Calculated properties

Calculations on ScTi3N4 (Pm-3m) (on the lattice of ScHf3N4) with PBEsol+SOC yield a computed band-gap energy of 0.00 eV. Experimentally, MnO2 (P42/mnm) has an ordered moment of 2.34 μB (for Mn). Calculations on CdI2-type manganese dioxide with HSE06 yield a largest on-site spin moment of 2.822 μB. With HISS, we obtain for Sn₃HgTe₃Se (Amm2, orthorhombic) a V/N of 31.6 Å³/atom. With PET-OMAD-S (machine-learned potential), we obtain for Pd5AuIn2 (I4/mmm) a bulk elastic modulus of 157 GPa. Calculations on IrCsTe₂ (R-3m, rhombohedral) with SevenNet-l3i5 (machine-learned potential) yield a formation energy of -0.50 eV per atom. With HSE06, we obtain for RhMg₂Sr (R3m, rhombohedral) a N(E) within ~0.2 eV of EF of 0.377 states/eV per atom and an average Fermi velocity of 6.728 10⁵ m/s. Calculations on Cd₂Mg₂CsAs₃ (P4mm, tetragonal) with PET-OMat-S (machine-learned potential) yield a formation energy of -0.46 eV per atom. Calculations on ZrZnCu₂S₂Te₂ (Fmm2, orthorhombic) (at 4 GPa) with PET-OMat-S (machine-learned potential) yield a V/N of 21.7 Å³/atom. With MACE-MPA-0 (machine-learned potential), we obtain for In₂LuRbI₆ (R3, rhombohedral) a lowest optical phonon frequency at Γ (imaginary shown as negative) of 22.63 cm-1. Calculations on BaB2SiTe6 (P1) with optB86b-vdW (remark: doubtful: it includes the strain energy of another functional's geometry) yield a formation energy of -0.24 eV per atom. With rev-vdW-DF2, we obtain for aluminum monotelluride (AlTe) (R3m, rhombohedral) (at 2 GPa) (remark: doubtful) a phonon thermal conductivity along the c-axis at room temperature of 3.345 W/(m K). With DD-r2SCANH, we obtain for half-Heusler IrTiAs (at 4 GPa) a computed band-gap energy of 1.59 eV. Calculations on V₂Mg₂I₃Br₅ (Cm, monoclinic) with r2SCAN+D3(BJ) (remark: not the ground state) yield a formation energy of -1.52 eV per atom. Calculations on MgZnCd5Te7 (Cm) with PBEsol yield a volumetric mass density of 5.539 g/cm^3, a mean NN distance of 2.751 Å, a unit-cell edge length a of 32.45 Å, a length of lattice vector b of 4.542 Å, a c-axis lattice parameter of 6.410 Å and an interaxial angle β in the conventional cell of 101.4 °. Measurements on ZnMoO4 (P-1) find a volume of 14.27 Å³/atom (diffraction). Calculations on zinc molybdate (ZnMoO₄) (P2₁/c, monoclinic) with PET-OMAD-S (machine-learned potential) (remark: doubtful: the cell may not be fully relaxed) yield a V/N of 26.0 Å³/atom. Calculations on Al₂Ru₃Si (P4/mmm, tetragonal) with PBEsol yield a C33 of 390.8 GPa, a C44 of 127.2 GPa, a Poisson's ratio νH in the Hill approximation of 0.276, a polycrystalline longitudinal sound velocity of 6.988 km s⁻¹, a polycrystalline transverse sound velocity of 3.888 km s⁻¹ and an elastic-constant Debye temperature TD of 550.7 K. Calculations on Li₃Cs₃As₂ (R-3m, rhombohedral) with LDA yield a modulus of rigidity (Hill average) of 6.00 GPa, a Hill-averaged Young's modulus of 16.20 GPa, a C11 of 29.39 GPa, a C12 of 11.50 GPa and a C13 of 13.47 GPa. Calculations on CuScSi2O6 (R32) with HSE06 (remark: doubtful) yield a directionally averaged hole effective mass (harmonic mean) of 3.355 m0. With HSE06+D3(BJ), we obtain for Po₃Se₄S₂ (P1, triclinic) a computed band-gap energy of 1.15 eV. Calculations on Cu₂BaSi (R-3m, rhombohedral) with HSE06 yield an elastic-constant Debye temperature TD of 267.9 K. Calculations on SnFe₂Ge (P4/mmm, tetragonal) with r²SCAN yield a computed band-gap energy of 0.00 eV. Calculations on CdMg₂CaO₄ (Cmmm, orthorhombic) with r²SCAN yield a volumetric mass density of 4.717 g/cm^3, a mean NN distance of 2.263 Å, a unit-cell edge length a of 6.385 Å, a length of lattice vector b of 9.075 Å, a c-axis lattice parameter of 3.221 Å and an average distance d_avg from Mg to the 6 nearest atoms of 2.268 Å. With SevenNet-l3i5 (machine-learned potential), we obtain for CuNiSr₂Sb₂ (P-6m2, hexagonal) a lowest optical phonon frequency at Γ (imaginary shown as negative) of 45.41 cm-1. Calculations on Al₂Na₂Se₃S (P1, triclinic) with PET-OMat-S (machine-learned potential) yield a bulk elastic modulus of 15 GPa. With PET-MAD-S 1.6 (machine-learned potential), we obtain for ZnMg₅S₂Se₂Te₂ (P1, triclinic) a formation energy of -1.28 eV per atom. Calculations on Ga₃Rh₄Y₂BC₂ (Amm2, orthorhombic) with r²SCAN yield a V/N of 15.8 Å³/atom. Calculations on In4AlN5 (Imm2) (-1.2% uniaxial strain along [010]) with B1WC yield a computed direct gap Eg,dir of 1.025 eV. With r2SCAN+D3(BJ), we obtain for CuNa₄KO₂Se (P4/mmm, tetragonal) a V/N of 20.2 Å³/atom. Calculations on AgRu (Pm-3m, cubic) with r²SCAN yield a volumetric mass density of 11.36 g/cm^3, a mean NN distance of 2.707 Å, a unit-cell edge length a of 3.126 Å and an average nearest-neighbor distance at the 8-coordinate Ag site of 2.707 Å. With PBEsol, we obtain for MgCoB (P4/nmm) a C33 of 110.5 GPa, a C44 of 89.74 GPa, an orientationally averaged unscreened plasma frequency of 3.869 eV, a free-carrier plasma energy in the ab plane of 4.271 eV, a c-axis unscreened plasma energy of 2.901 eV and a ρ0λ averaged over transport directions of 19.09 10⁻¹⁶ Ω m². Calculations on Al₈NiTi₂ (P4/mmm, tetragonal) with r²SCAN yield a V/N of 15.3 Å³/atom. With MGGAC, we obtain for GaInPSb (P3m1, trigonal) (-3% biaxial strain in the (0001) plane, other dimensions held) a N(E) within ~0.2 eV of EF of 0.073 states/eV per atom.